Computed values

C15 Fe₂Hf by r2SCAN+rVV10 → computed band-gap energy 0.00 eV
aluminum tetraoxycarbide [Cmc2₁, no. 36], +2% equibiaxial strain in (001) by PBEsol (remark: doubtful: two programs disagree under PBEsol) → E(ε) − E(0) 7.058 meV atom⁻¹
Hg₂Au₂La [I4/mmm, no. 139] by GAM → N(E) within ~0.2 eV of EF 1.126 states/eV per atom
Al₂Sr₃Ge₂ [Immm, no. 71], -2.25% equibiaxial strain in (100) by PET-OMAD-S (machine-learned potential) → E(ε) − E(0) 7.818 meV atom⁻¹, mean in-plane stress (negative in compression) -2.120 GPa
MoTi₂HfC₂N₂ [P1, no. 1] by PBEsol → N(E) within ~0.4 eV of EF 0.369 states/eV per atom, ΔE relative to the Imm2 configuration -8.093 meV atom⁻¹
Tl₂PdF₆ [P3̄m1, no. 164] by BEEF-vdW → hole eff. mass (directional harmonic avg.) 2.455 m_e, Hill shear modulus 5.39 GPa, modulus of elasticity (Hill average) 14.62 GPa, elastic stiffness c11 31.92 GPa, elastic stiffness c12 16.68 GPa
Mn₇MgS₄Se₄ [P3m1, no. 156] by PET-OMat-S (machine-learned potential) (remark: not the ground state) → volume 24.3 Å³ per atom
SnAg₂Rb₂Se₄ [C222, no. 21] by revTPSS (remark: doubtful: it includes the strain energy of another functional's geometry) → formation energy per atom -0.60 eV per atom
Ca₂TeCl₂ [P3̄m1, no. 164] by rev-vdW-DF2 → Hill shear modulus 15.54 GPa, modulus of elasticity (Hill average) 40.97 GPa, elastic stiffness c11 62.22 GPa, elastic stiffness c12 28.82 GPa, elastic stiffness c13 34.33 GPa
zirconium dodecaboride [Fm3̄m, no. 225], +1.2% equibiaxial strain in (111) by HSE06 (remark: without LO-TO splitting) → highest optical phonon frequency at Γ 1101 1/cm [expt.: unstrained ZrB12 (Fm-3m): highest zone-centre phonon 1090 cm⁻¹ (single crystal, polarised Raman scattering)]
orthorhombic perovskite calcium zirconate, +1.6% equibiaxial strain in (010) by rigid-ion Morse (force field) → volume 13.2 Å³ per atom [expt.: unstrained CaZrO3 (Pnma): volume 12.87 Å³/atom (diffraction)]
Ba2TaO4 [I4/mmm], +1.6% uniaxial strain along [001] by PBEsol → N(E) within ~0.2 eV of EF 0.318 states/eV per atom, E(ε) − E(0) 2.172 meV atom⁻¹, σ_uniaxial (tensile > 0) 2.485 GPa